Computed values

Crystal, Space group, Case, Method, Remark, Result, experiment
BeMg3O4, Cm, -, MACE-MPA-0 (machine-learned potential), -, lowest optical-branch frequency at the BZ center (negative for an imaginary mode) -148.8 cm^-1, -
CaMnF4, I4/mcm, -, r2SCANh, -, magnetic moment per atom 0.83 Bohr magnetons per atom, -
Sn2SSe3, -, 2D form, GGA-PBEsol, -, directionally averaged hole effective mass (harmonic mean) 0.407 m₀, -
Co2PdNiGe4, Pm, +0.75% (001) biaxial strain, GGA-PBEsol, -, first-shell Co bond distance (max.) 2.853 Å; out-of-plane strain normal to (001) -0.830 %, -
CsMoF3, Pm-3m, -, GGA-PBEsol, -, calculated density 5.413 g/cm^3; mean NN distance 2.405 Å; a-axis length 4.443 Å; average nearest-neighbor distance at the 6-coordinate Mo site 2.221 Å, -
tetradymite-type Sb2SeTe2, -, -0.8% (0001) biaxial strain, PET-OMat-S+D3(BJ) (machine-learned potential), -, atomic volume 29.8 Å³ per atom, "unstrained Sb2SeTe2 (R-3m): volume 30.32 Å³/atom (302 K, diffraction)"
SiSn, R3m, "[1-100], [11-20] shear strain component = +5.4%", AM05, -, calculated bandgap 0.00 eV, -
InGa2AlSb4, Cm, -, r2SCAN meta-GGA, -, atomic volume 30.6 Å³ per atom, -
RbHgBr3, Pm-3m, -, PET-OMat-S (machine-learned potential), -, polycrystalline longitudinal sound velocity 2.585 km/s; transverse wave speed cT in a polycrystalline solid 1.258 km/s; Debye temperature ΘD from the average sound velocity 127.4 K, -
spinel ZnIn2O4, Fd-3m, -, MACE-MPA-0 (machine-learned potential), -, atomic volume 13.2 Å³ per atom, -
Ag, Im-3m, -, MACE-MPA-0 (machine-learned potential), -, elastic stiffness constant C11 76.22 GPa; elastic stiffness constant C12 81.26 GPa; elastic stiffness constant C44 56.65 GPa, -
SrPtAs, P6_3/mmc, -2.4% uniaxial deformation along [1-100], GGA-PBE, without LO-TO splitting, maximum zone-center phonon frequency (no LO-TO splitting) 217 cm^-1, -
Sn2PtSe6, P-3m1, +2.4% uniaxial deformation along [11-20], PBE+D3(BJ), -, "elastic strain energy 3.415 meV per atom; σ (uniaxial, tension positive) 2.026 GPa", -
GeSi3, R3m, at a pressure of 3 GPa, PET-OMAD-S (machine-learned potential), -, atomic volume 19.9 Å³ per atom, -
Ba5MoV4O15, Cmmm, -, PBE+U, -, magnetic moment per atom 0.24 Bohr magnetons per atom, -
ScGe2SbSe5, P3m1, -3% uniaxial deformation along [1-100], rev-vdW-DF2, -, "elastic strain energy 5.454 meV per atom; σ (uniaxial, tension positive) -2.372 GPa", -